DFT results

With DFT-HSE06, we obtain for Cd2SeO (P-4m2) a calculated band gap of 0.84 eV. With rev-vdW-DF2, we obtain for C4H5BrIN3 (P-1) a calculated band gap of 1.77 eV. With rev-vdW-DF2, we obtain for ordered Zr0.2Ti0.8N (I4/mmm) a calculated band gap of 0.00 eV. With r2SCAN0, we obtain for Bi2Sr2O2Se3 (C2/m) a calculated band gap of 2.57 eV. With OFR2, we obtain for PtCuPTe2 (Cmc21) (+2% biaxial strain in the (100) plane, other dimensions held) a calculated band gap of 0.00 eV. Calculations on BaAl2ZrO6 (P21/c) (at 2.5 GPa) with DFT-HSE06 yield a calculated band gap of 5.71 eV. With HISS, we obtain for C2N2O6S2 (C2/c) (at 1.5 GPa) a calculated band gap of 6.03 eV. As measured, PbSnO3 (Fd-3m) has a band gap of 2.8 eV (powder, UV-vis diffuse reflectance). Calculations on PbSnO3 (R-3) with GW (G0W0 from r2SCAN) yield a calculated band gap of 4.49 eV. With TM, we obtain for La2PdNiBi2 (P-6m2) a calculated band gap of 0.00 eV. With GFN1-xTB (tight binding), we obtain for SnMo2ZrSe8 (P2/m) (at 4 GPa) a calculated band gap of 0.00 eV. Calculations on O (I4/mmm) (at 2 GPa) with vdW-DF2 yield a calculated band gap of 0.00 eV. Calculations on MoWY2Si2C (Cm) with SCAN yield a calculated band gap of 0.00 eV. Calculations on CsRb2I3Br6 (C2/m) with CAM-B3LYP yield a calculated band gap of 5.81 eV. Calculations on NiPtRhOs (Pmmm) with rSCAN yield a calculated band gap of 0.00 eV. In the lab, ZnS (sphalerite, F-43m) shows a band gap of 3.6 eV (at Γ). With LC-ωPBE, we obtain for 10H-ZnS a calculated band gap of 8.21 eV. With HSE06+D3(BJ), we obtain for ordered W0.25Mo0.75SSe0.5Te0.5 (P3m1) (ordered, space group P3m1, 0% unlike pairs) a calculated band gap of 0.00 eV. Calculations on Ti2BiSb3 (Fmm2) (+1% biaxial strain in the (001) plane, other dimensions held) with DFT-HSE06 yield a calculated band gap of 0.00 eV. With r2SCANh, we obtain for AuInS2 (P42/m) (-0.5% biaxial strain in the (001) plane) a calculated band gap of 3.71 eV. In the lab, Ge2Se3 (amorphous) shows an optical gap of 1.8 eV. With optB88-vdW, we obtain for Ge2Se3 (C2/c) a calculated band gap of 0.00 eV. Calculations on SrCaTiO4 (Cmcm) with DFT-HSE06 yield a calculated band gap of 3.47 eV. Calculations on GaPt6Ge (I-42m) (ε_biax = +1.6% in the (001) plane, all other strains zero) with HISS+SOC yield a calculated band gap of 0.00 eV. Calculations on Al2Fe2Y (I4/mmm) (spin-polarized, FM) with r2SCAN-L yield a calculated band gap of 0.00 eV. Calculations on Cu4MgP2 (R-3m) (uniaxially strained by +2% along [11-20]) with DFT-HSE06 yield a calculated band gap of 0.00 eV. Calculations on Cu4Hg2SnGeS8 (Amm2) with DFT-HSE06 yield a calculated band gap of 0.93 eV.